PET-OMat-S (machine-learned potential) gives PdTe2 (Pa-3) a heat of formation of -0.31 eV atom⁻¹. Measurements on PdTe2 (P-3m1) find a formation enthalpy of -75.75 kJ/mol, or -0.2617 eV/atom (298.15 K, solution calorimetry).
DFT (PBEsol) predicts that BiNbTe4 (Imma) has a heat of formation of -0.20 eV atom⁻¹.
PBEsol+D3 predicts that MgZnBr4 (P2/m) has a heat of formation of -1.51 eV atom⁻¹.
DFT (PBE) gives CaAl2Si2-type BaMg2As2 (P-3m1) a heat of formation of -0.95 eV atom⁻¹.
SevenNet-0 (machine-learned potential) predicts that Zn4P2S (P4/mmm) has a heat of formation of -0.04 eV atom⁻¹.
AM05 gives TaMo2 (I4/mmm) (remark: doubtful: it includes the strain energy of another functional's geometry) a heat of formation of -0.16 eV atom⁻¹.
DFT (PBE) gives cubic BAs (F-43m) a heat of formation of -0.02 eV atom⁻¹.
PET-OMat-S (machine-learned potential) predicts that FeGa13 (C2/m) has a heat of formation of 0.04 eV atom⁻¹.
r2SCAN+rVV10 predicts that HfWSe2Te2 (P2/m) (remark: doubtful: it includes the strain energy of another functional's geometry) has a heat of formation of -0.57 eV atom⁻¹.
TPSS predicts that ZrTiSiGe (Pmmm) (remark: doubtful: it includes the strain energy of another functional's geometry) has a heat of formation of -0.58 eV atom⁻¹.
r2SCAN meta-GGA predicts that HgZn4Te5 (I-4) has a heat of formation of -0.49 eV atom⁻¹.
DFT (PBE) predicts that Hf2Ni2GeSi (Pmn21) (remark: doubtful: it includes the strain energy of another functional's geometry) has a heat of formation of -0.79 eV atom⁻¹.
DFT (PBEsol) gives CdZnNI (R3m) (remark: doubtful: it includes the strain energy of another functional's geometry) a heat of formation of 0.14 eV atom⁻¹.
PW91 predicts that SnGe3O8 (R-3) (remark: doubtful: it includes the strain energy of another functional's geometry) has a heat of formation of -1.35 eV atom⁻¹.
DFT-LDA gives CdGe2Br6 (P-3m1) a heat of formation of -0.97 eV atom⁻¹.
DFT (PBEsol) gives Ir3PdGeSi3 (Pm) a heat of formation of -0.66 eV atom⁻¹.
DFT (PBEsol) gives MnFe2Co2 (Fmmm) a heat of formation of 0.07 eV atom⁻¹.
DFT (PBE) gives SrV2 (P4332) (remark: not the ground state) a heat of formation of 1.08 eV atom⁻¹.
DFT (PBE) gives TiVGe2 (R-3m) a heat of formation of -0.19 eV atom⁻¹.
DFT-LDA predicts that V2SnGeH2 (Pmm2) (remark: doubtful: it includes the strain energy of another functional's geometry) has a heat of formation of -0.19 eV atom⁻¹.
DFT (PBE) predicts that Ca2TiNbO6 (P4/mmm) (remark: doubtful: it includes the strain energy of another functional's geometry) has a heat of formation of -2.90 eV atom⁻¹.
DFT-LDA predicts that WGe2SiO8 (C2/m) has a heat of formation of -2.24 eV atom⁻¹.
SevenNet-l3i5 (machine-learned potential) predicts that MgZnO2 (Pmm2) (Pmm2-type ordering) has a heat of formation of -2.02 eV atom⁻¹.
r2SCAN meta-GGA gives Li2MnF6 (P42/mnm) (remark: doubtful: it includes the strain energy of another functional's geometry) a heat of formation of -2.95 eV atom⁻¹.
DFT (PBEsol) predicts that MnTe (Fm-3m) (ferromagnetic) has a heat of formation of 0.08 eV atom⁻¹. Experimentally, MnTe (NiAs type, P63/mmc) has a formation enthalpy of -111.3 kJ/mol.
DFT (PBE) predicts that AgBiO2 (R-3m) (remark: doubtful: it includes the strain energy of another functional's geometry) has a heat of formation of -0.70 eV atom⁻¹.
DFT-LDA predicts that Ta3SnS6 (P63/mcm) has a heat of formation of -1.22 eV atom⁻¹.
r2SCAN meta-GGA predicts that Sr2RuNbO6 (I4/m) (remark: doubtful: it includes the strain energy of another functional's geometry) has a heat of formation of -2.66 eV atom⁻¹.
DFT (PBE) predicts that a two-dimensional structure of GaTeCl has a heat of formation of -0.76 eV atom⁻¹.
r2SCAN meta-GGA predicts that Co2NiSi6 (Cmmm) (remark: doubtful: it includes the strain energy of another functional's geometry) has a heat of formation of -0.43 eV atom⁻¹.
SCAN gives SnZnO2 (P4/nmm) (remark: doubtful: it includes the strain energy of another functional's geometry) a heat of formation of -1.31 eV atom⁻¹.
DFT (PBE) gives Pt3Fe (C2/m) a heat of formation of -0.14 eV atom⁻¹. In experiments on Pt3Fe (Pm-3m), the formation enthalpy is -82.6 kJ/mol (give or take 0.024).